First-principles data

We ran PBEsol on SiO2 [I4_1/amd] and found that its theoretical minimum direct band gap is 6.743 eV. As measured, SiO2 (P42/mnm) has an optical gap of 8.75 eV (single crystal, 290 K, optical absorption threshold).

We ran r²SCAN on Ga2AlN3 [P63mc] and found that its theoretical minimum direct band gap is 2.983 eV. In the lab, Ga2AlN3 (alloy, P63mc) shows a band gap of 4.09 eV (film, photoluminescence peak).

We ran GW (G0W0@PBE) on InAlN2 [P3m1] (at 10 GPa) and found that its theoretical minimum direct band gap is 2.135 eV. In the lab, Al0.5In0.5N (alloy, wurtzite, P63mc) shows an optical gap of 2.56 eV (film, sputtered on sapphire, degenerate n-type 10^20-10^21 cm-3, Burstein-Moss shifted).

When cubic spinel Ge3N4 is calculated with r²SCAN, the theoretical minimum direct band gap is 2.369 eV.

When BaSrTi2O6 [Cm] (-1% biaxial strain in the (001) plane) is calculated with HSE06, the theoretical minimum direct band gap is 3.818 eV. Experiment gives BaSrTi2O6 (alloy, Pm-3m) a smallest direct gap of 3.96 eV (film, optical transmittance).

When a free-standing 2D crystal of BiSbTe3 is calculated with HSE06, the theoretical minimum direct band gap is 1.379 eV.

When alpha-AlF3 [R-3c] is calculated with HSE06, the theoretical minimum direct band gap is 10.31 eV. As measured, it has a band gap of 11.0 eV (approximate value).

We ran PBE on Sr6CN2Te [P4/mmm] (at 1.5 GPa) (remark: doubtful: the gap is so narrow that the bands may be crossed or inverted) and found that its theoretical minimum direct band gap is 0.125 eV.

We ran HSE06 on SnPbO2 [P4mm] (-1.5% biaxial strain in the (001) plane) and found that its theoretical minimum direct band gap is 2.441 eV.

We ran GW (G0W0@PBE) on MoAsBr [R3m] (at 1 GPa) and found that its theoretical minimum direct band gap is 1.153 eV.

When Pb2TiSnO6 [Pmm2] (+0.75% biaxial strain in the (001) plane) is calculated with HSE06, the theoretical minimum direct band gap is 3.397 eV.

When HfTiO4 [I-4m2] (+2% biaxial strain in the (001) plane) is calculated with GW (G0W0@PBE), the theoretical minimum direct band gap is 4.146 eV.

When Mg8S7Se [P3m1] (+1% uniaxial strain along [1-100], other dimensions held) is calculated with HSE06@PBE, the theoretical minimum direct band gap is 3.471 eV.

When K4HgCS [R3m] (-1% biaxial strain in the (0001) plane) is calculated with HSE06, the theoretical minimum direct band gap is 1.035 eV.

We ran vdW-DF on SnPbHf2O6 [Amm2] and found that its theoretical minimum direct band gap is 2.627 eV.

We ran PW91 on SnSiO4 [P2_1] and found that its theoretical minimum direct band gap is 3.203 eV.

We ran HSE06@PBE on AlIn3P4 [P-43m] and found that its theoretical minimum direct band gap is 1.986 eV. As measured, AlIn3P4 (alloy, P63mc) has a band gap of 2.05 eV (nanostructure, 300 K, cathodoluminescence).

When CsLuZr2O6 [Amm2] (at 1.5 GPa) is calculated with B3LYP, the theoretical minimum direct band gap is 6.018 eV.

When Pb2ZrTiO6 [Amm2] is calculated with PBE0, the theoretical minimum direct band gap is 4.009 eV.

When cristobalite-like BPO4 (-1% biaxial strain in the (001) plane) is calculated with HSE06@PBE, the theoretical minimum direct band gap is 9.497 eV.

When 1T-HfS2 [P-3m1] (-3% biaxial strain in the (0001) plane) is calculated with GW (G0W0@LDA), the theoretical minimum direct band gap is 2.454 eV.

When Pb7SSe3Te3 [Cm] (+4.5% shear strain between [100] and [010]) is calculated with LDA (remark: doubtful: the cells may differ in a second way, such as a distortion that only some of them made, so their differences needn't come from the stated change), the theoretical minimum direct band gap is 0.329 eV.

When SnSi3O8 [R3m] is calculated with PBEsol+U, the theoretical minimum direct band gap is 2.807 eV.

When AlB2P3 [P3m1] is calculated with HSE06@PBE, the theoretical minimum direct band gap is 2.308 eV.